DFT results

crystal & symmetry & case & functional & remark & result & lab value \\
\hline
orthorhombic titanium aluminide (TiAl) & Cmmm & - & r2SCAN & without LO-TO splitting & ω$_{max}$(Γ) 315 cm^-1 & - \\
AlCl3 & C2/m & +2.4% (001) biaxial strain & r2SCAN+D3(BJ)-ATM & - & average volume per atom 23 Å³/atom & unstrained AlCl3 (C2/m): volume 22.09 Å³/atom (diffraction) \\
rhombohedral LaYAl$_{2}$O$_{6}$ & R32 & (0001) plane strained biaxially by -0.5% & PBE & doubtful & directionally averaged hole effective mass (harmonic mean) 1.683 m₀ & - \\
Ti4CN3 & C2/m & -0.8% uniaxial strain along [100] & LDA & - & N(E) within ~0.2 eV of E$_{F}$ 0.366 states/eV per atom; energy difference ΔE with respect to the unstrained lattice 0.917 meV/atom; uniaxial stress σ (positive in tension) -3.877 GPa & - \\
orthorhombic InBAsSb & Pmm2 & (001) plane strained biaxially by +0.5% & PBEsol & - & calculated energy gap 0.0 eV & - \\
cubic NiCu$_{3}$ & Pm$\bar{3}$m & same cell size and shape as PtCu$_{3}$ & PBEsol & without LO-TO splitting & ω$_{max}$(Γ) 210 cm^-1 & - \\
CoRh & P4/mmm & at 6 GPa & PBEsol & - & N(E) within ~0.2 eV of E$_{F}$ 1.232 states/eV per atom; near-E$_{F}$ spin polarization -27.27 %; maximum local spin moment 1.760 Bohr magnetons & - \\
monoclinic TiNb$_{2}$TaO$_{8}$ & Pm & - & SevenNet-l3i5 (machine-learned potential) & without LO-TO splitting & ω$_{max}$(Γ) 612 cm^-1 & - \\
NiSBr & Pmmn & - & PBE & doubtful: it includes the strain energy of another functional's geometry & ΔH$_{f}$ -0.4 eV/atom & - \\
titanium dibromide (TiBr$_{2}$) & - & isolated sheet & LDA & - & calculated energy gap 0.3 eV & - \\
tetragonal CuVO$_{2}$S & P4/mmm & - & MACE-MPA-0 (machine-learned potential) & - & elastic stiffness constant C$_{44}$ 19.06 GPa; VRH Poisson's ratio 0.299 & - \\
tetragonal zirconium silicate (ZrSiO$_{4}$) & P4/nbm & - & PBEsol & - & average volume per atom 10 Å³/atom & ZrSiO4 (I41/amd): volume 10.88 Å³/atom (diffraction) \\
monoclinic GeSi$_{5}$N$_{8}$ & Pm & (001) plane strained biaxially by +1.5% & PET-OMAD-S (machine-learned potential) & - & average volume per atom 11 Å³/atom & - \\
monoclinic zirconia & P2$_{1}$/c & under +2.4% shear between [010] and [001] & PBEsol & doubtful: the differences between the cells may be largely numerical noise or rounding & directionally averaged hole effective mass (harmonic mean) 2.422 m₀ & - \\
orthorhombic MnCoPtNi & Pmmm & (001) plane strained biaxially by +3% & PBE & - & magnetic moment per atom 1.3 Bohr magnetons per atom & - \\
tetragonal Ni$_{3}$Cu$_{4}$ & I4/mmm & P = 4 GPa & r2SCAN & - & magnetic moment per atom 0.2 Bohr magnetons per atom & - \\
In3NTe3 & P-62m & - & r2SCAN & doubtful: it includes the strain energy of another functional's geometry & ΔH$_{f}$ 0.1 eV/atom & - \\
cubic LiDyPd$_{4}$ & F$\bar{4}$3m & (001) plane strained biaxially by -1.5% & PBEsol & doubtful: the cells may be in different spin or electronic states, so their differences needn't come from the stated change & magnetic moment per atom 0.8 Bohr magnetons per atom & - \\
Cu12Sn2SiGe & Fmm2 & -3% biaxial strain in the (010) plane & MACE-MPA-0 (machine-learned potential) & - & average volume per atom 13 Å³/atom & - \\
Cd1 Mn2 Ni1 Sb2 & R3m & - & PBEsol & - & magnetic moment per atom 1.2 Bohr magnetons per atom & - \\
tetragonal Fe$_{2}$Co$_{3}$Pt$_{3}$ & P$\bar{4}$m2 & (001) plane strained biaxially by +0.8% & PBE & - & N(E) within ~0.2 eV of E$_{F}$ 0.794 states/eV per atom; near-E$_{F}$ spin polarization -57.67 %; maximum local spin moment 3.064 Bohr magnetons; energy difference ΔE with respect to the unstrained lattice 1.032 meV/atom; average in-plane stress (tensile positive) 1.985 GPa & - \\
HfSnS2Se2 & - & sheet, -0.8% biaxial strain in its plane & PBEsol & - & calculated energy gap 0.0 eV & - \\
monoclinic InB$_{3}$Al$_{2}$N$_{6}$ & Cm & - & PET-MAD-S 1.6 (machine-learned potential) & - & Hill shear modulus 111.7 GPa; isotropic Young's modulus in the Voigt–Reuss–Hill (VRH) scheme 283.4 GPa; VRH Poisson's ratio 0.268; aggregate compressional wave velocity V$_{P}$ 8.991 km s⁻¹; transverse wave speed c$_{T}$ in a polycrystalline solid 5.059 km s⁻¹; elastic Debye temperature θ$_{D}$ 804.4 K & - \\
BaIn$_{2}$Te$_{4}$ & - & isolated sheet, same cell size and shape as BaBi$_{2}$Te$_{4}$ & r2SCAN & - & mean nearest-neighbour distance 3.111 Å; z$_{max}$ − z$_{min}$ of the atomic positions 11.00 Å; mean In-site bond distance (CN = 6) 3.102 Å & - \\
orthorhombic MnPC & Pmm2 & - & PBE & - & N(E) within ~0.2 eV of E$_{F}$ 0.495 states/eV per atom; near-E$_{F}$ spin polarization -37.83 %; maximum local spin moment 2.835 Bohr magnetons & - \\
trigonal SrAlGeH & P3m1 & - & r2SCAN & - & B$_{0}$ 54 GPa & - \\
Cs2LiSbCl6 & P4/mmm, No. 123 & P4/mmm ordering, 33% unlike pairs & LAK & doubtful: it includes the strain energy of another functional's geometry & ΔE relative to the Fm$\bar{3}$m configuration 75.58 meV/atom & - \\
trigonal Al$_{2}$NP & P3m1 & (0001) plane strained biaxially by -1% & PBEsol & - & energy difference ΔE with respect to the unstrained lattice 2.280 meV/atom; average in-plane stress (tensile positive) -2.425 GPa & - \\
orthorhombic tridymite (silica) & C222$_{1}$ & - & PBE+U & - & calculated smallest valence-to-conduction band gap at the same k-point 6.410 eV & SiO2 (P42/mnm): optical gap 8.75 eV (single crystal, 290 K, optical absorption threshold) \\
tetragonal Pb$_{3}$SnTi$_{2}$O$_{9}$ & P4/mmm & - & PBE+U & doubtful & directionally averaged hole effective mass (harmonic mean) 0.515 m₀ & - \\
Ni3Cu3Sn2 & Pmm2 & +2.4% biaxial strain in the (001) plane & PET-OMat-S (machine-learned potential) & - & average volume per atom 14 Å³/atom & - \\
monoclinic Sc$_{5}$Al$_{2}$As$_{7}$ & C2/m & - & r2SCAN & - & N(E) within ~0.4 eV of E$_{F}$ 0.132 states/eV per atom & - \\